Computed values

MgSnVO3F3 [No. 4] was studied in r²SCANh (remark: the magnetic order is undecided), where its net spin moment equals 0.22 Bohr magnetons per atom.
Within r²SCAN+U+rVV10, RbMnZrF7 [No. 12] (remark: the magnetic order is undecided) is found to have a net spin moment of 0.00 Bohr magnetons per atom.
Ca4TlPb3 [No. 123] was studied in r2SCAN meta-GGA, where its volume per atom equals 29.7 Å^3/atom.
When Mn2GeO4 (olivine, Pnma) is measured, the bulk modulus is 123 GPa (powder, 300 K, high-pressure synchrotron x-ray diffraction). Mn2GeO4 [No. 227] was studied in r²SCAN+U, where its bulk elastic modulus equals 173 GPa.
Within Boltzmann equation in r²SCAN+rVV10, Te8S [No. 5] (temperature: 300) is found to have a κl,avg (300 K, phonon BTE, r2SCAN) of 1.02 W m-1 K-1, a 300 K lattice thermal conductivity (LTC) in the lowest-κ direction from r2SCAN Boltzmann transport calculations of 0.68 W m-1 K-1, a max-to-min anisotropy ratio of the phonon thermal conductivity at 300 K from r²SCAN BTE calculations of 2.23, an average frequency-normalised phonon linewidth at 300 K (Boltzmann transport, r2SCAN) of 2.48 % and a fraction of the phonon thermal conductivity carried by interband tunneling at 300 K (r2SCAN BTE) of 8.02 %.
Cs2TlCuVTe4 [No. 19] (temperature: 300) was studied in r2SCAN meta-GGA (remark: without scattering by spins), where its max. principal κL (300 K, BTE, r2SCAN) equals 0.35 W m-1 K-1, its κL (avg., isotopically pure, 300 K, r2SCAN-BTE) equals 0.25 W m-1 K-1, its r2SCAN phonon thermal conductivity in the a direction at 300 K from Boltzmann transport theory equals 0.19 W m-1 K-1, its b-axis κl at T = 300 K obtained by solving the BTE with the r²SCAN functional equals 0.35 W m-1 K-1 and its lattice thermal conductivity along [001] at 300 K obtained by solving the BTE with r2SCAN force constants equals 0.21 W m-1 K-1.
Ru3OsGa4Al4 [No. 5] was studied in r2SCAN meta-GGA, where its bulk elastic modulus equals 189 GPa.
Within r2SCAN meta-GGA, CaLu3CO3 [No. 214] is found to have a minimum ħω_p over polarizations of 3.64 eV, an Ep,mid/Ep,max of the three principal plasma energies of 1, a solar absorptance of a flat surface of 57 %, a daylight transmittance at a film thickness of 200 nm of 6 %, a plasmonic figure of merit −ε′/ε″ at 555 nm of 0.00 and a reflectivity at 555 nm of 10 %.
Within r2SCAN meta-GGA, Cu2In3Sn [Pn-3m] is found to have a volume per atom of 21.1 Å^3/atom.
Within HSE06 hybrid DFT, AsP7 [R3] is found to have a volume per atom of 19.8 Å^3/atom.
Cu2V2O7 [No. 14] (gap: HSE06, wavelength: 193, period: 100, width: 27, height: 150) was studied in Meep, on r²SCAN+U with the gap of HSE06, where its wire-grid polarizer extinction ratio at 193 nm equals 48.0 dB and its pass-axis transmittance of the wire grid at 193 nm equals 35 %.
In the lab, CaSnO3 (Pnma) shows a density of 5.572 g/cm³ (perovskite type, X-ray cell volume). Within HSE06 hybrid DFT, orthorhombic CaSnO3 is found to have a calculated Eg (direct) of 4.32 eV, a volumetric mass density of 5.57 g/cc and an energy relative to the most stable decomposition products of -9 meV per atom.